First-principles data

We ran r²SCAN on rock-salt tantalum mononitride and found that its mean atomic volume is 11 Å³ per atom. In the lab, TaN (P6/mmm) shows a volume of 11.31 Å³/atom (diffraction).
We ran r2SCAN with spin-orbit coupling on PdSbI (P213) and found that its mean spin-splitting energy ⟨ΔE⟩ at EF (r²SCAN) is 45 meV.
When caesium hydroxide (R3m, rhombohedral) is calculated with HSE, the computed lowest direct bandgap is 4.97 eV.
We ran r²SCAN on MgIr₂Al (Fm3̄m, cubic) and found that its resistivity ρ at 300 K is 2 micro-ohm cm.
We ran r2SCAN+rVV10 on CaSnP₂S₆ (P2₁, monoclinic) and found that its magnetic moment is 0.0 μ_B/atom.
When lead diiodide (Pnma, orthorhombic) is calculated with HSE, the computed bandgap is 3.0 eV. As measured, PbI2 (hexagonal, P-3m1) has a band gap of 2.32 eV (298 K).
We ran r²SCAN on Sr₂Au₂O₅ (P4₂/m, tetragonal) and found that its mean atomic volume is 15 Å³ per atom.
When LiTe₂Cl₃ (C2/m, monoclinic) is calculated with r2SCAN+D4, the static dielectric constant κ is 45.
When Pt₃Al₅Si (Imm2, orthorhombic) is calculated with r²SCAN, the magnetic moment is 0.0 μ_B/atom.
We ran HSE on CaHgO₂ (R3̄m, rhombohedral) and found that its computed lowest direct bandgap is 4.31 eV and its volumetric mass density is 6.48 g/cm^3.
When Zr₆RuSb₂ (P6̄2m, hexagonal) (wavelength: 633, thickness: 10) is calculated with r²SCAN, the CIE b* is 4, the C* is 4, the solar absorptivity of a planar surface is 43 %, the visible light transmission (VLT) at 10 nm film thickness is 24 %, the hyperbolic window width ΔE is 0.00 eV and the variation of reflectance R with polarisation at 633 nm is 2 points.
We ran a calculation of effective masses (r2SCAN on HSE06's structure, without spin-orbit coupling) on SbBO₄ (I4̄, tetragonal) and found that its hole effective mass in the lightest direction is 4.66 m₀, its largest principal effective mass of holes is 6.24 m₀, its energy separation between the highest and second-highest valence bands at the VBM k-point is 0.32 eV, its minimum same-k energy spacing from the lowest conduction band to the next near the conduction band minimum in r²SCAN is 4.24 eV and its minimum energy spacing between the highest and second-highest valence bands near the band edge is 0.00 eV.